Computed values

| Compound | Space group | Case | Method | Remark | Result | measured |
|---|---|---|---|---|---|---|
| Mg$_5$S$_2$Se$_2$Te | R3m, no. 160 | - | PET-MAD-S 1.6 (machine-learned potential) | - | formation enthalpy -1.4 eV per atom | - |
| AgInS$_2$ (silver indium sulfide) | R3m, no. 160 | - | DFT-PBEsol | - | wavenumber of the lowest-lying optical phonon at the Brillouin zone centre (negative if imaginary) 33.76 cm⁻¹ | - |
| CdPt$_5$As | P4/mmm, no. 123 | - | optB86b-vdW | - | average volume per atom 17 A^3/atom | - |
| MgBi$_2$HfO$_6$ | R3, no. 146 | shear strain of +3% between the [11$\bar{2}$0] and [0001] directions | SevenNet-0 (machine-learned potential) | without LO-TO splitting | highest optical phonon frequency at Γ 659 cm⁻¹ | - |
| CaNi$_2$Si | P6$_3$/mmc, no. 194 | - | HISS | - | computed band gap 0.0 eV | - |
| ZrTi5N6 | P4/mmm | - | DFT (LDA) | - | N(E) within ~0.4 eV of E$_F$ 0.411 states/eV per atom | - |
| Ni$_5$Ge | Cmmm, no. 65 | in the Ni$_5$Si lattice | DFT-PBEsol | - | wavenumber of the lowest-lying optical phonon at the Brillouin zone centre (negative if imaginary) 181.1 cm⁻¹ | - |
| ScGaAlN$_3$ | P3m1, no. 156 | uniaxial strain ∥ [1$\bar{1}$00]: -0.5% | DFT-r2SCAN | - | mean strain normal to the load axis 0.114 % | - |
| LaIrAs | I4$_1$md, no. 109 | - | DFT-PBEsol | - | N(E) within ~0.2 eV of E$_F$ 0.572 states/eV per atom | - |
| SrTiPt | P4/nmm, no. 129 | in the SrHfPt lattice | DFT-r2SCAN | - | mean NN distance 2.898 Å; mean distance d$_{avg}$ of the 4 nearest atoms from the Ti site 2.614 Å | - |
| CsAu (cesium auride) | Fm$\bar{3}$m, no. 225 | - | DFT (LDA) | - | computed minimum direct band gap 1.541 eV | - |
| ZnMoO$_4$ (zinc molybdate) | I4$_1$/a, no. 88 | - | DFT-HSE06 | - | computed band gap 3.0 eV | ZnMoO4 (P2/c): band gap = 3.17 eV (powder, diffuse reflectance) |
| LaMg$_2$Cu$_2$ | I4/mmm, no. 139 | - | DFT (LDA) | - | wavenumber of the lowest-lying optical phonon at the Brillouin zone centre (negative if imaginary) 103.8 cm⁻¹ | - |
| BaCu$_2$O$_2$ | I4$_1$/amd, no. 141 | - | r2SCAN+D3(BJ) | - | computed band gap 1.6 eV | - |
| Mn$_4$Al$_4$SiGe$_3$ | I4mm, no. 107 | - | DFT-PBEsol | - | N(E) within ~0.4 eV of E$_F$ 0.538 states/eV per atom; spin polarisation near the Fermi level -42.40 %; G$_H$ 68.00 GPa; Young's modulus (Voigt–Reuss–Hill average) 175.8 GPa; Γ-point frequency of the computational cell's topmost phonon branch 381.6 cm⁻¹; maximum local spin moment 1.664 Bohr magnetons | - |
| CsBiS$_2$ | R3m, no. 160 | - | MACE-MPA-0 (machine-learned potential) | - | wavenumber of the lowest-lying optical phonon at the Brillouin zone centre (negative if imaginary) 37.84 cm⁻¹ | - |